Simulation summary

## BaSr2Zn3O6 in No. 5
DFT-HSE06 results
bulk modulus B: 96 GPa

## Pd4NiPt4 in No. 139
DFT (LDA) results
electronic DOS in a window of about ±0.4 eV centered on the Fermi energy: 1.650 states/eV per atom
degree of spin polarisation around E_F: -11.18 %
maximum atom-resolved spin moment: 0.605 μ_B

## Y3Cu4Zn2(010) in No. 12, d_slab = 8.5 Å
DFT-r2SCAN results
surface formation energy: 1.3 J m⁻²

## Cd2Zn2S3Se in No. 160
DFT-HSE06 results
E_form: -0.8 eV per atom

## Ti5Mo(001) in No. 2, d_slab = 19.8 Å
DFT-PBEsol results
electronic DOS in a window of about ±0.2 eV centered on the Fermi energy: 1.428 states/eV per atom

## Fr2NaFeCl6 in Fm-3m, (110) surface, 11.0 Å film
DFT-r2SCAN results
ionization potential (IP): 6.6 eV

## Fe4TiSi3 in No. 123, Sb_Si (site 3 of 3), site fraction 1/12
DFT-r2SCAN results
substitution energy E_sub: 3.7 eV

## L12 Pd3Cu
DFT-r2SCAN results
electronic DOS in a window of about ±0.2 eV centered on the Fermi energy: 0.969 states/eV per atom

## HfTiTe4 in No. 10, isolated sheet, number of layers: 2
TASK results
calculated energy gap: 0.0 eV

## tantalum hemicarbide (Ta2C) in No. 62
PET-OMat-S (machine-learned potential) results
mean atomic volume: 14 Å^3/atom
observed: Ta2C (P-3m1): volume = 13.77 Å³/atom (293 K, diffraction)

## SnSi9 in No. 82, Si_i[0], supercell of 30 atoms
DD-r2SCANH results
calculated largest gap near E_F: 0.829 eV
maximum atom-resolved spin moment: 0.000 μ_B

## chalcopyrite ZnGeAs2 in I-42d, Sn substituting for As, 1 in 16
DFT-HSE06 results
calculated largest gap near E_F: 0.430 eV
calculated highest occupied to lowest unoccupied eigenvalue gap: 0.000 eV
observed: undoped ZnGeAs2 (chalcopyrite, I-42d): band gap = 1.15 eV (300 K)

## Au4CuInSn6 in No. 1
optB88-vdW results
electronic DOS in a window of about ±0.4 eV centered on the Fermi energy: 0.398 states/eV per atom

## HfVO4 in C2/m, (100) surface, 12.1 Å film
TASK results
maximum atom-resolved spin moment: 1.112 μ_B

## K3Ag3Sb2 in No. 166, Bi_Sb, site fraction 1/8
HISS+SOC results
calculated largest gap near E_F: 1.614 eV
calculated highest occupied to lowest unoccupied eigenvalue gap: 1.614 eV

## platinum diselenide (PtSe2) in No. 166, isolated sheet, number of layers: 2
DFT-r2SCAN results
electron affinity: 4.5 eV

## K2BaCd2Te4 in No. 2, Sb_Cd, site fraction 1/6
DFT-r2SCAN results
net spin magnetic moment per cell: 1 μ_B
maximum atom-resolved spin moment: 0.366 μ_B

## Sc3Hf2ZrN6(010) in No. 12, d_slab = 9.5 Å
DFT-HSE06 results
calculated energy gap: 0.0 eV

## SrVO2H in No. 123, Ni_V, site fraction 1/8
DFT-PBEsol results
remark: doubtful
substitution energy E_sub: 2.0 eV

## RuPt2Ni2Al5 in No. 99
optB86b-vdW results
electronic DOS in a window of about ±0.4 eV centered on the Fermi energy: 0.391 states/eV per atom

## hexagonal vanadium diboride
rMS-RPBEl results
electronic DOS in a window of about ±0.4 eV centered on the Fermi energy: 0.375 states/eV per atom

## Sc3Ru2Cu(110) in No. 123, d_slab = 4.5 Å
DFT-HSE06 results
electronic DOS in a window of about ±0.2 eV centered on the Fermi energy: 0.645 states/eV per atom

## BaIrNiCu in No. 160, Ag_Ir, site fraction 1/8
DFT-PBEsol results
electronic DOS in a window of about ±0.4 eV centered on the Fermi energy: 0.794 states/eV per atom

## Ti3Cu in P4/mmm, neutral Ti vacancy (next to 4 Cu and 8 Ti), 32-atom cell
r2SCAN+rVV10 results
remark: doubtful: the average over energy may be far from the value at the Fermi level itself, and can even change the other way
electronic DOS in a window of about ±0.4 eV centered on the Fermi energy: 0.964 states/eV per atom

## CoPt(101) in No. 129, d_slab = 10.0 Å
DFT-HSE06 results
remark: doubtful: the cells may be in different spin or electronic states, so their differences needn't come from the stated change
electronic DOS in a window of about ±0.2 eV centered on the Fermi energy: 0.402 states/eV per atom
degree of spin polarisation around E_F: -18.63 %
maximum atom-resolved spin moment: 2.364 μ_B

## Co3IrSb4P4 in P1
DFT (LDA) results
remark: doubtful: it includes the strain energy of another functional's geometry
mixing enthalpy with respect to P21/c IrSbP and P21/c CoSbP: 16.53 meV per atom

## GaAl4AsSb4 in No. 44
DFT-PBEsol results
electron effective mass: 0.08 m_0

## ScRhPtSn in No. 119
DFT-r2SCAN results
a-axis length: 4.217 Å
unit cell dimension c: 7.587 Å
D_calc: 11.37 g cm⁻³
average nearest-neighbor distance: 2.836 Å
min. internuclear distance: 2.836 Å

## W2Pt3Pd in No. 25
DFT-PBEsol results
electronic DOS in a window of about ±0.2 eV centered on the Fermi energy: 0.562 states/eV per atom
G_VRH: 148.1 GPa
Young's modulus (Voigt–Reuss–Hill average): 383.3 GPa
VRH Poisson's ratio: 0.294
isotropic aggregate V_P: 5.075 km/s
polycrystalline transverse sound velocity: 2.741 km/s

## Fe3Pt5CoNi in Pm
BEEF-vdW results
total magnetic moment per atom: 1.4 Bohr magnetons per atom

## sodium titanium disulfide (NaTiS2), (11-20) thin film, thickness ≈ 10 Å, K substituted for the outermost Na
DFT-PBEsol results
average nearest-neighbor distance: 2.466 Å
distance between the outermost atomic planes: 9.989 Å
distance from a substituted site to the nearest host atom in the film: 3.161 Å

## marrite (AgPbAsS3), (001)-oriented surface, d_slab = 10.9 Å
TASK results
calculated energy gap: 2.5 eV